DFT results

DFT (PBEsol) predicts that InSb-I(110) (13.8 Å film) has an ionization energy of 4.5 eV. In the lab, it shows an ionisation energy of 4.77 eV (single crystal, (110) face, 300 K, p-type, 5e14 cm-3, photoelectric emission).

DFT (PBEsol) predicts that the (100) surface of MnSeO3 (space group Pnma) (12.0 Å film) (remark: not the ground state) has an ionization energy of 5.2 eV.

r2SCAN meta-GGA predicts that 3C-SiC(110) (space group F-43m) (13.9 Å film, hydrogen-capped) has an ionization energy of 5.3 eV.

DFT (PBEsol) predicts that delafossite AuAlO2(11-20) (space group R-3m) (4.3 Å film) has an ionization energy of 4.8 eV.

DFT (PBEsol) gives alpha-quartz GeO2(0001) (5.6 Å film) an ionization energy of 7.8 eV.

HSE06+D3(BJ) predicts that the (11-20) surface of TlAlPAs (space group P3m1) (6.2 Å film) has an ionization energy of 5.6 eV.

DFT (PBEsol) predicts that Si2GeSn(11-20) (space group R3m) (8.2 Å film, hydrogen-capped) has an ionization energy of 4.6 eV.

DFT (PBEsol) predicts that the (100) surface of BiVO4 (space group P4/nbm) (8.4 Å film) has an ionization energy of 7.0 eV.

HSE06 hybrid DFT gives the (100) surface of Sn2SeTe (space group C2/m) (14.2 Å film) (remark: doubtful: the step to a band edge, which was taken from another method's bands, may not hold here) an ionization energy of 4.1 eV.

r2SCAN+D4 predicts that norsethite BaMgC2O6(11-20) (space group R-3m) (10.1 Å film) has an ionization energy of 6.9 eV.

DFT-LDA predicts that a sheet of BiSbSe3 (space group R3m) (1 layer) has an ionization energy of 5.7 eV.

PBEsol+D3 predicts that In2SeS(100) (space group Pmn2_1) (6.0 Å film) has an ionization energy of 5.3 eV.

DFT (PBEsol) gives Sn2GeSTe2(11-20) (space group P3m1) (8.4 Å film) an ionization energy of 4.6 eV.

DFT (PBE) predicts that SrCaPBr(110) (space group P4/mmm) (12.3 Å film) has an ionization energy of 3.3 eV.

DFT (PBE) predicts that ZrS2(001) (space group P2_1/c) (12.4 Å film) has an ionization energy of 5.3 eV. As measured, ZrS2 (P-3m1) has an ionisation energy of 6.9 eV (single crystal, (001) face, photoemission threshold).

DFT (PBEsol) predicts that SnGeO4(100) (space group P-42_1m) (9.2 Å film) has an ionization energy of 8.0 eV.